Calculated properties

ZrPtS2Te2 (Cm)
functional: PET-MAD-S 1.6 (machine-learned potential)
formation energy: -0.9 eV per atom

Mn1 O4 Sr1 Tm1 (Pbcn, orthorhombic)
functional: PBE+U
formation energy: -3.0 eV per atom

Li2BrCl (Fd-3m)
functional: revPBE+D3(BJ)
remark: doubtful: it includes the strain energy of another functional's geometry
formation energy: -1.9 eV per atom

Mo1 Rh9 (P-6m2, hexagonal)
functional: rev-vdW-DF2
remark: doubtful: it includes the strain energy of another functional's geometry
formation energy: 0.0 eV per atom

SrPbF4 (P4/mmm)
functional: DFT-PBEsol
formation energy: -3.2 eV per atom

silver indium ditelluride (AgInTe2) (R-3m, rhombohedral)
functional: DFT-PBEsol
formation energy: -0.2 eV per atom
experiment: AgInTe2 (I-42d): formation enthalpy = -115.1 kJ/mol (powder, 298 K, solid-state EMF at 420-489 K)

tungsten(VI) sulfide (WS3) (P4/nmm, tetragonal)
functional: DFT (r2SCAN)
remark: doubtful: it includes the strain energy of another functional's geometry
formation energy: -0.1 eV per atom

2H-SiC (P63mc), started as wurtzite
functional: LAK
remark: doubtful: it includes the strain energy of another functional's geometry
formation energy: -0.3 eV per atom
experiment: SiC (phase not stated): formation enthalpy = -65.3 kJ/mol (298 K)

As1 In3 Sb2 (C222, orthorhombic)
functional: SevenNet-l3i5 (machine-learned potential)
formation energy: -0.2 eV per atom

C1 O4 Si1 (P-6m2, hexagonal)
functional: DFT (LDA)
formation energy: -2.0 eV per atom

YSc2Al3N6 (C2/m)
functional: DFT (r2SCAN)
remark: doubtful: it includes the strain energy of another functional's geometry
formation energy: -1.6 eV per atom

Chevrel-phase LiMo6Se8
functional: DFT-PBEsol
formation energy: -0.6 eV per atom

Fe3 Ge8 Mn1 (C222, orthorhombic)
functional: PET-OMat-S (machine-learned potential)
formation energy: -0.1 eV per atom

Nb3 O8 W1 (Cmmm, orthorhombic)
functional: DFT (LDA)
remark: doubtful: it includes the strain energy of another functional's geometry
formation energy: -2.8 eV per atom

CdSnO3 (R32)
functional: DFT-PBE
formation energy: -1.4 eV per atom

rutile tin(IV) oxide, starting from orthorhombic Pnnm
functional: DFT-PBE
formation energy: -1.6 eV per atom
experiment: formation enthalpy = -580.7 kJ/mol (tetragonal, 298 K)

PtPdGeSi (Pmn21)
functional: DFT (LDA)
formation energy: -0.6 eV per atom

Co2 Ge1 Si1 (P2_1, monoclinic)
functional: DFT (r2SCAN)
formation energy: -0.3 eV per atom

Cd1 O4 Zn3 (R3m, rhombohedral)
functional: optB88-vdW
remark: doubtful: it includes the strain energy of another functional's geometry
formation energy: -1.6 eV per atom

Ir1 K1 La1 O4 (I4mm, tetragonal)
functional: DFT-PBE
formation energy: -1.8 eV per atom

Ca2Mn5Co12 (R-3m)
functional: DFT-PBE
formation energy: 0.1 eV per atom

As1 In6 P5 (Pm, monoclinic)
functional: PET-OMAD-S (machine-learned potential)
formation energy: -0.2 eV per atom

Ba1 Hf2 O6 Pb1 (P4/mmm, tetragonal)
functional: DFT-PBE
formation energy: -3.0 eV per atom

Fe4In3C2 (P4/mmm)
functional: DFT-PBE
formation energy: 0.5 eV per atom